compound & symmetry & theory & result & measured \\
\hline
Ru$_{3}$Ir & Pm$\bar{3}$m & DFT-r2SCAN & computed band gap E$_{g}$ 0.0 eV & - \\
antiperovskite Mn$_{3}$SnN & Pm$\bar{3}$m & DFT-r2SCAN & average volume per atom 14 Å³/atom & - \\
Ba$_{2}$LaRuNb$_{4}$O$_{15}$ & P4/mbm & DFT-r2SCAN & formation energy from the elements -3.0 eV per atom & - \\
AgBr & F-43m & DFT-r2SCAN & average volume per atom 30 Å³/atom & AgBr (Fm-3m): volume 24.04 Å³/atom (diffraction) \\